tetragonal MoNiSi2 (P4/mmm)
functional: DFT-PBEsol
volume: 12 Å³/atom

cubic As (Pm-3m)
functional: rev-vdW-DF2
volume: 20 Å³/atom
observed: As (R-3m): volume 21.53 Å³/atom (diffraction)

triclinic InGa3AlN5 (P1), ordering with P1 symmetry, 60% of pairs unlike
functional: DFT-PBE
volume: 12 Å³/atom

tetragonal Ga2AlSb3 (I-4m2)
functional: PET-OMat-S+D3(BJ) (machine-learned potential)
volume: 29 Å³/atom

tetragonal NbAs (I4_1md), under biaxial strain of -2% in the (001) plane
functional: PET-OMAD-S (machine-learned potential)
volume: 17 Å³/atom
observed: unstrained NbAs (I41md): volume 17.39 Å³/atom (diffraction)

orthorhombic SrHfO3 (Imma), uniaxial strain ∥ [100]: +1%
functional: AM05
volume: 14 Å³/atom

α-Ge3N4, uniaxial strain ∥ [0001]: +2%
functional: PET-OMat-S+D3(BJ) (machine-learned potential)
volume: 13 Å³/atom

hexagonal InGa2As3 (P6_3mc)
functional: DFT-PBEsol
volume: 25 Å³/atom